Computed values

- InGaAl2B2P6 (space group P1): TASK CBM effective mass 0.33 m_e
- (11-20) AuCrTe2 surface (space group R-3m), 7.9 Å film: DFT (r2SCAN) total magnetic moment per atom 0.75 μ_B/atom
- (101) Ca4AlSn3 surface (space group I4/mcm), 13.3 Å film: DFT (r2SCAN) work function Φ 3.15 eV
- TaRh2Ni (space group I4/mmm): AM05 DOS near E_F (about ±0.2 eV) 1.021 states/eV per atom, average Fermi velocity 3.123 10⁵ m/s
- AlB2-type CrB2: hybrid DFT (HSE06) DOS near E_F (about ±0.4 eV) 0.173 states/eV per atom, near-E_F spin polarization 16.19 %, largest on-site spin moment 2.434 μ_B [expt.: ordered moment 0.5 μB (for Cr, in a cycloidal order, by neutron scattering, on a very thin sample)]
- (110) La2CoAg surface (space group P2_1/m), 10.3 Å film: DFT (LDA) (remark: doubtful: it includes the strain energy of another functional's geometry) specific surface energy 1.06 J/m²
- Eu2PI (space group R-3m): hybrid DFT (HSE06) total magnetic moment per atom 3.50 μ_B/atom
- Y2Pd4ZnSi3 (space group P-4m2), Zn-site Au (Au_Zn), 1 in 4: hybrid DFT (HSE06) DOS near E_F (about ±0.4 eV) 0.434 states/eV per atom
- Li2ZnGeS4 (space group Pc), Ge-site In (In_Ge), 1 in 4: hybrid DFT (HSE06) (remark: doubtful: it includes the strain energy of another functional's geometry) substitution energy 1.64 eV
- (010) Al5NAs4 surface (space group Cm), 3.8 Å film: r2SCAN+D4 electron affinity χ 3.41 eV
- VOF3 (space group Cmc2_1), two-dimensional crystal, 2 layers: rVV10 ionisation energy 9.95 eV
- Hf4GaSnN2 (space group P-6m2), Zr substituting for Hf (site 2 of 2), 1 in 16: DFT (r2SCAN) (remark: doubtful) DOS near E_F (about ±0.4 eV) 0.343 states/eV per atom
- (11-20) Na2Li2CaBi2 surface (space group R-3m), 9.9 Å film: hybrid DFT (HSE06) computed E_g 1.00 eV
- K2YBiS4 (space group P2/m), neutral Y on the K site (Y_K) (site 2 of 2), 32-atom cell, from the pure elements: DFT (r2SCAN) defect formation energy 1.68 eV
- HgZn2S3 (space group R3), neutral Zn on the Hg site (Zn_Hg) (site 1 of 2), 24-atom cell, from the pure elements: WC (remark: doubtful: it includes the strain energy of another functional's geometry) defect formation energy -1.26 eV
- PdCo2NiGe2 (space group P3m1), Ni-site Pt (Pt_Ni), 1 in 6: DFT-PBEsol a 4.010 Å, unit cell dimension c 5.274 Å, average nearest-neighbor distance at the 11-coordinate dopant site 2.645 Å, atomic volume change ΔΩ/Ω_0 1.665 %